First-principles data

r2SCAN gives NaLi2N3O6 [Imm2] (remark: doubtful: it includes the strain energy of another functional's geometry) a formation energy from the elements of -0.9 eV per atom.

LDA predicts that Bi substituting for S in Sn2SSe3 [P3m1] (1 in 4) (remark: doubtful: it includes the strain energy of another functional's geometry) has a substitutional energy of 1.2 eV.

PBEsol+D3(BJ) gives ordered Cs1.5Rb0.5LiInCl6 [R3m] (remark: doubtful: it includes the strain energy of another functional's geometry) a formation energy from the elements of -1.8 eV per atom.

LDA predicts that silver on the magnesium site in rutile magnesium fluoride [P42/mnm] (under +1.5% of biaxial strain in the (001) plane, 1 in 8) (remark: doubtful: it includes the strain energy of another functional's geometry) has a substitutional energy of 8.2 eV.

PBE gives ordered In0.2Ga0.8As0.2P0.8 [I-4] (remark: doubtful: it includes the strain energy of another functional's geometry) a mixing energy relative to InGa4As5 and InGa4P5 in the I-4 structure of 1.038 meV/atom.

revPBE gives the (100) rutile-type tungsten dioxide surface (12.5 Å film) a work function Φ of 5.6 eV. Measurements on WO2 (P21/c) find a work function of 4.95 eV.

HSE06 predicts that the (11-20) ordered Hg0.5Zn0.5Te surface [R3m] (8.9 Å film) has an electron affinity (EA) of 3.7 eV.

SevenNet-0 (machine-learned potential) gives NaNO2 [Imm2] a volume per atom of 14 Å^3/atom. As measured, it has a volume of 13.92 Å³/atom (diffraction).